{"formula": "FGaPt2Se5", "sg": "No. 36", "xc": "r²SCAN+rVV10", "E_form [eV/atom]": -0.8}
{"formula": "W2S5", "sg": "P3", "xc": "r²SCAN+rVV10", "density [g/cm3]": 6.60, "decomposition energy (negative if stable) [meV/atom]": 17, "cohesive energy [eV/atom]": 5.37}
{"formula": "HI2O5F", "sg": "P1", "xc": "diffusion Monte Carlo on cohesion (with LDA's fixed nodes, against r²SCAN+rVV10)", "ΔE_coh (DMC − DFT) [eV/atom]": -0.27}
{"formula": "LiCoO2", "sg": "Pna21", "xc": "r²SCAN+U", "E_form [eV/atom]": -1.5, "experiment": "LiCoO2 (R-3m): formation enthalpy = -679.6 kJ/mol (powder, 300 K)"}
{"formula": "Hf3S8Sr2", "sg": "No. 12", "case": "(100) slab", "xc": "r²SCAN+rVV10", "E_surf [J/m2]": 0.5}
{"formula": "CoPtRh", "sg": "No. 107", "xc": "r2SCAN", "density [g/cm3]": 14.56, "cohesive energy [eV/atom]": 5.35, "density of states at the Fermi level [per eV per atom]": 0.638}
{"formula": "FeMn3", "sg": "No. 123", "case": "(111) slab", "xc": "r2SCAN", "E_surf [J/m2]": 1.9}
{"formula": "Ba3Mn2IrO9", "sg": "R-3m", "xc": "r²SCAN+U", "density [g/cm3]": 7.07, "decomposition energy (negative if stable) [meV/atom]": 25}
{"formula": "CaNaSb", "sg": "No. 129", "xc": "r2SCAN", "magnetic moment per atom [μ_B/atom]": 0.0}
{"formula": "potassium dithioferrate", "sg": "No. 15", "xc": "r2SCAN", "E_form [eV/atom]": -1.0}
{"formula": "AgGaO5Si", "sg": "No. 3", "xc": "r2SCAN", "calculated band gap [eV]": 1.3}
{"formula": "Bi2PoTe2", "sg": "R-3m", "xc": "r²SCAN+D4", "magnetic moment per atom [μ_B/atom]": 0.0}
{"formula": "Au2MoO4", "sg": "No. 15", "xc": "r2SCAN", "cell volume per atom [Å^3/atom]": 14}
{"formula": "CoGaMn4", "sg": "No. 131", "xc": "r2SCAN", "elastic shear modulus [GPa]": 73, "modulus of elasticity [GPa]": 177}
{"formula": "Ba3Cd2Sc2P2O5", "sg": "I4/mmm", "case": "(105) surface", "xc": "r2SCAN", "remark": "may be polar", "E_surf [J/m2]": 0.9}
{"formula": "NiPd2", "sg": "P-3m1", "case": "double counting: fixed, bands: pbesol, kelvin: 600", "xc": "PBEsol+DMFT at 600 K with a fixed double counting, paramagnetic", "band gap of the paramagnetic state from DMFT [eV]": 0.0, "DMFT mass enhancement": 1.90, "DMFT Sommerfeld coefficient per mole of formula units [mJ/(mol K²)]": 32.4, "largest PM-state long-lived site magnetic moment along one axis calculated with DMFT [Bohr magnetons]": 0.70, "max. local √⟨m_z²⟩ (DMFT) [Bohr magnetons]": 1.08}
{"formula": "Cd4GeSe4Te2", "sg": "No. 9", "xc": "HSE06+D3", "cell volume per atom [Å^3/atom]": 27}
{"formula": "C2MnMo2Ta", "sg": "No. 7", "xc": "r2SCAN", "site magnetic moment (max.) [Bohr magnetons]": 2.78, "spontaneous magnetization [T]": 0.41, "magnitude of the spin polarization at the Fermi level [%]": 5, "FM stabilisation energy against the most favourable competing order [meV per magnetic atom]": 21.8}
{"formula": "As4Bi2Sn2Sr", "sg": "No. 164", "xc": "PBEsol", "incompressibility [GPa]": 46}
{"formula": "Co4Pd12S7", "sg": "I-43m", "xc": "r2SCAN", "cell volume per atom [Å^3/atom]": 15}
{"formula": "GeInO6Ru", "sg": "No. 149", "xc": "r2SCAN", "magnetic moment per atom [μ_B/atom]": 0.0}
{"formula": "CoH4Na", "sg": "No. 74", "xc": "r2SCAN", "elastic shear modulus [GPa]": 29, "modulus of elasticity [GPa]": 74}
{"formula": "IrSe5W", "sg": "No. 2", "xc": "r²SCAN+rVV10", "E_form [eV/atom]": -0.4}
{"formula": "AlMnO2", "sg": "No. 166", "xc": "r2SCAN", "cell volume per atom [Å^3/atom]": 10}